Task: estimate the LDA result for the RuIrSi4(11-20) surface (R-3m, No. 166) (film thickness 7.7 Å) (remark: doubtful: it includes the strain energy of another functional's geometry).
Answer: surface energy 1.78 J/m2

Q: What does PBEsol give for a Bi_{Ge} center in GeSi2N4 (Cc, No. 9) (1 of 4 replaced)?
A: The substitution energy is 4.71 eV.

Q: What does PET-OMAD-S (machine-learned potential) give for the WMo2(0 0 1) surface (I4/mmm, No. 139) (film thickness 14.1 Å)?
A: The surface energy is 3.57 J/m2.

Task: estimate the PBE result for the CdCuGe(0 1 0) surface (Ima2, No. 46) (film thickness 12.7 Å).
Answer: density of states within about 0.2 eV of the Fermi level 0.417 states/eV per atom

Q: What does RPBE give for a C_{Si}^{0} center (site 2 of 3) in moissanite-6H (carborundum) (48-atom supercell, C-rich conditions) (remark: doubtful: it includes the strain energy of another functional's geometry)?
A: The formation energy is 2.72 eV.

Q: What does WC give for BiPd (P63/mmc, No. 194)?
A: The density of states within about 0.2 eV of the Fermi level is 0.476 states/eV per atom and the mean Fermi velocity is 8.586 10⁵ m/s.

Q: What does r2SCAN give for a (0 0 1) slab of titanium(IV) oxide (TiO2) (Pnma, No. 62) (film thickness 9.0 Å)?
A: The electron affinity is 3.89 eV.
In experiments on TiO2 (phase not stated), the electron affinity is 3.9 eV.

Task: estimate the PBEsol result for La2Ni4Si3Ge (Amm2, No. 38).
Answer: volume 16.1 Å³/atom

Q: What does PET-MAD-S 1.6 (machine-learned potential) give for K2NaAu3Sb2 (R-3m)?
A: The formation energy is -0.46 eV/atom.

Q: What does r2SCAN give for the hcp copper(0001) surface (film thickness 8.4 Å)?
A: The density of states within about 0.2 eV of the Fermi level is 0.353 states/eV per atom.

Q: What does r2SCAN+rVV10 give for a sheet of 3R-MoSe2 (R3m) (1 layer)?
A: The ionization potential is 5.58 eV.

Q: What does PBEsol give for the AlIn5As6(0 1 0) surface (Cm, No. 8) (film thickness 12.7 Å)?
A: The ionization potential is 4.95 eV.

Task: estimate the PBE result for the CoNi2Cu3(1 1 0) surface (Pmmm, No. 47) (film thickness 8.2 Å).
Answer: density of states within about 0.2 eV of the Fermi level 0.931 states/eV per atom, spin polarisation near the Fermi level -59.76 % and largest spin moment on one atom 1.888 μB

Task: estimate the PBEsol result for a (0001) slab of tin(IV) oxide (SnO2) (P3221, No. 154) (film thickness 10.4 Å).
Answer: ionization potential 7.34 eV
As measured, SnO2 (rutile, P42/mnm) has an ionisation energy of 8.5 eV.

Q: What does PBE+D3(BJ) give for HfTiBr8 (P2, No. 3)?
A: The density is 4.673 g/cm³, the mean distance to the nearest neighbour is 2.483 Å, the lattice constant a is 6.397 Å, the lattice constant b is 7.696 Å, the lattice constant c is 6.568 Å and the β of the conventional cell is 107.9 °.

Q: What does HSE06@PBE give for the (11-20) surface of KO3Cl phase II (R3m) (8.6 Å film)?
A: The computed band gap is 6.73 eV.
Experiment gives bulk KO3Cl (P21/m) a band gap of 8.0 eV (reflection and photoemission yield spectra).

Q: What does r2SCAN give for the CoNiAl2(1 0 0) surface (P21, No. 4) (film thickness 9.1 Å)?
A: The surface energy is 2.00 J/m2.

Task: estimate the PBE result for the (11-20) surface of Ga3Al2P3As2 (R3m) (3.9 Å film) (remark: doubtful: it includes the strain energy of another functional's geometry).
Answer: surface energy 0.57 J/m2

Task: estimate the PBEsol result for a neutral Al interstitial in InAlO3 (P63/mmc) (30-atom cell) (remark: doubtful).
Answer: net spin moment of the cell 0.278 μB and largest spin moment on one atom 0.030 μB

Q: What does LDA give for a neutral S vacancy (next to 3 Ta) in TaWS4 (P-6m2) (24-atom cell, from the pure elements) (remark: doubtful: it includes the strain energy of another functional's geometry)?
A: The formation energy is 3.35 eV.

Task: estimate the PBE result for a sheet of ZrMoTeO8 (P3m1) (2 layers) (remark: doubtful).
Answer: hole mass (harmonic mean over directions) 6.873 m_e

Task: estimate the CHGNet 0.3.0 (machine-learned potential) result for the (100) surface of Co2GeSi (P21) (4.5 Å film).
Answer: surface energy 0.85 J/m2

Q: What does PET-OMat-S+D3(BJ) (machine-learned potential) give for a free-standing 2D crystal of WMoSe4 (Pmma, No. 51) (layer count 4)?
A: The cleavage energy is 0.57 J/m2.

Q: What does PBEsol give for the FePtSi2(0 0 1) surface (P21, No. 4) (film thickness 4.7 Å) (remark: doubtful)?
A: The mean distance to the nearest neighbour is 2.320 Å, the distance between the film's outermost nuclei is 2.831 Å and the shortest distance between two atoms is 2.286 Å.

Q: What does PBE give for CaCo2P2 (I4/mmm, No. 139)?
A: The density of states within about 0.2 eV of the Fermi level is 0.535 states/eV per atom, the spin polarisation near the Fermi level is 27.40 % and the largest spin moment on one atom is 0.581 μB.
In experiments on CaCo2P2 (I4/mmm), the ordered moment is 0.32 μB (for Co, by neutron diffraction, on a powder).

Task: estimate the PBE result for the B3N2As(1 0 0) surface (Imm2, No. 44) (film thickness 8.6 Å).
Answer: mean distance to the nearest neighbour 1.630 Å, distance between the film's outermost nuclei 8.109 Å and shortest distance between two atoms 1.468 Å

Q: What does PBEsol give for a sheet of Hf2ZrSeS5 (remark: doubtful: the cell and its end members may not have kept one structure)?
A: The energy of mixing from Hf2ZrSe6 and Hf2ZrS6 as such sheets is -0.404 meV/atom.

Task: estimate the optB86b-vdW result for the (110) surface of CrCo2Al (Fm-3m) (8.0 Å film) (remark: doubtful: it includes the strain energy of another functional's geometry).
Answer: surface energy 2.59 J/m2

Task: estimate the PW91 result for the ZrTi2N3(10-10) surface (P-3m1, No. 164) (film thickness 10.6 Å).
Answer: density of states within about 0.2 eV of the Fermi level 0.467 states/eV per atom

Q: What does r2SCAN+rVV10 give for Sb substituting for Se in MoSSe (P-6m2) (under +2% of biaxial strain in the (0001) plane, 1 in 8) (remark: doubtful: it includes the strain energy of another functional's geometry)?
A: The substitution energy is 2.15 eV.

Q: What does LDA give for a free-standing 2D crystal of gallium monosulfide (GaS) (P-6m2, No. 187) (layer count 4)?
A: The electron affinity is 4.03 eV.

Q: What does PBE give for L12 Pt3Ga?
A: The volume is 15.3 Å³/atom.
When Pt3Ga (P4/mbm) is measured, the volume is 14.76 Å³/atom (diffraction).